MACE-MPA-0 (machine-learned potential) run on Bi2Pd in I4/mmm, Sb substituting for Bi, under -1.2% of biaxial strain in the (001) plane, 1 in 18 (remark: doubtful: it includes the strain energy of another functional's geometry) finished: substitution energy = 0.0 eV
MACE-MPA-0 (machine-learned potential) run on (110) CoVSi surface in #216, 7.7 Å slab finished: surface energy = 2.1 J/m²
PBE run on Ge2SiN4 in #6 finished: lattice constant a = 7.963 Å, lattice constant b = 3.050 Å, lattice constant c = 7.973 Å, β of the conventional cell = 119.8 °
PBEsol run on beta-MoB2, neutral V_B defect (site 2 of 2), 24-atom supercell, B-rich conditions finished: formation energy = 0.8 eV
PBE run on (100) HfO2 surface in #137, 7.2 Å slab finished: computed smallest direct gap = 3.871 eV; vs experimental value: bulk HfO2 (phase not stated): smallest direct gap = 5.9 eV
PET-OMat-S (machine-learned potential) run on NiFeB2 in #38, neutral V_Fe defect, 24-atom supercell, referenced to the pure elements finished: formation energy = 1.7 eV
PBEsol run on (100) ZnCuSrGe2 surface in #119, 4.2 Å slab (remark: doubtful) finished: density of states within about 0.2 eV of the Fermi level = 0.374 states/eV per atom
PBEsol run on (10-10) hexagonal BiNa3 surface in #194, 9.4 Å slab finished: mean distance to the nearest neighbour = 3.018 Å, distance between the film's outermost nuclei = 7.587 Å, shortest distance between two atoms = 2.926 Å
PBE run on RuNiGe2 in P4/mmm, (110) surface, 4.3 Å film finished: surface energy = 0.9 J/m²
PBEsol run on ZnMgO2, film with its surfaces parallel to the (001) planes, thickness ≈ 11 Å, Mn substituted for the outermost Zn finished: density of states within about 0.2 eV of the Fermi level = 0.051 states/eV per atom, spin polarisation near the Fermi level = 45.37 %, largest spin moment on one atom = 3.966 μB
LDA run on orthorhombic NiGe finished: lattice constant a = 5.245 Å, lattice constant b = 3.430 Å, lattice constant c = 5.684 Å, density = 8.529 g/cm³, mean distance to the nearest neighbour = 2.302 Å, shortest distance between two atoms = 2.302 Å; vs experimental value: a = 5.4, b = 3.45, c = 5.85 Å (powder, X-ray diffraction, on the paper's own axes)
PET-OMat-S (machine-learned potential) run on NiMnNa4Cl8 in #10 finished: volume = 22 Å³ per atom
PET-OMat-S (machine-learned potential) run on InGaN2 in P3m1, neutral In vacancy, 36-atom cell, from the pure elements finished: formation energy = 5.9 eV
LDA run on SnZrTiS6, two-dimensional (2D) nanosheet finished: computed band gap = 0.7 eV
r2SCAN run on wurtzite ZnS in P63mc, (10-10) surface, 13.3 Å film finished: electron affinity = 3.6 eV; vs experimental value: ZnS (cubic, F-43m): electron affinity = 3.9 eV (298 K)
PBEsol run on Hf6C5 in #12 finished: formation energy = -1.0 eV per atom
LDA run on Ba4ZrPb3O12 in Im-3m finished: electron effective mass = 0.24 electron masses
TPSS run on Y4P2Se3 in #187 finished: formation energy = -1.5 eV per atom
PBEsol run on ZnHgSSe in #156, neutral V_Zn defect (next to 3 S and 1 Se), calculated in a cell of 32 atoms finished: mean outward shift of the defect site's first shell of neighbours = -0.009 Å, largest shift of a host atom = 0.188 Å
PBE run on Si in #206 finished: volume = 18 Å³ per atom; vs experimental value: volume = 18.26 Å³/atom (diffraction)
BLYP run on (110) CrB4 surface in #71, 9.6 Å slab (remark: doubtful) finished: density of states within about 0.2 eV of the Fermi level = 0.328 states/eV per atom
rev-vdW-DF2 run on BN in #187 finished: volume = 9 Å³ per atom; vs experimental value: BN (F-43m): volume = 5.91 Å³/atom (diffraction)
BLYP run on InGaAs2 in R3m, neutral As-on-In antisite (site 2 of 2), 32-atom cell finished: computed gap between filled and empty levels = 0.000 eV
LDA run on MoSTe in #156, Sb_Te defect (site 3 of 4), substitution level 1/12 (remark: doubtful: it includes the strain energy of another functional's geometry) finished: substitution energy = 0.9 eV
rSCAN run on ZnSiCl6, sheet finished: electron affinity = 3.6 eV
PBEsol run on SnO2 in P3121 finished: volume = 16 Å³ per atom; vs experimental value: SnO2 (P42/mnm): volume = 11.91 Å³/atom (diffraction)
LDA run on Mo2S3Se in Pm, sheet, 1 layer (remark: doubtful) finished: hole mass (harmonic mean over directions) = 0.589 m_e
PBE run on (100) cubic PdSe2 surface, 12.4 Å slab finished: mean distance to the nearest neighbour = 2.480 Å, distance between the film's outermost nuclei = 11.06 Å, shortest distance between two atoms = 2.409 Å
PBEsol run on SiO2, film with its surfaces parallel to the (001) planes, ≈9-Å-thick layer finished: lattice constant a = 7.091 Å, lattice constant b = 7.091 Å, mean distance to the nearest neighbour = 1.592 Å, height between the outermost atoms = 7.907 Å
RPBE run on Zr2GeSiO8 in #82, neutral V_O defect (next to 1 Ge), 24-atom supercell, referenced to the pure elements (remark: doubtful: it includes the strain energy of another functional's geometry) finished: formation energy = 3.2 eV
PET-OMAD-S (machine-learned potential) run on LiMgPt4 in P-6, neutral Mg-on-Pt antisite (next to 2 Li, 2 Mg and 8 Pt), 36-atom cell, from the pure elements finished: formation energy = -0.6 eV
MS2 run on GeSi5 in #156 finished: computed widest gap near the Fermi level = 0.992 eV, computed gap between filled and empty levels = 0.992 eV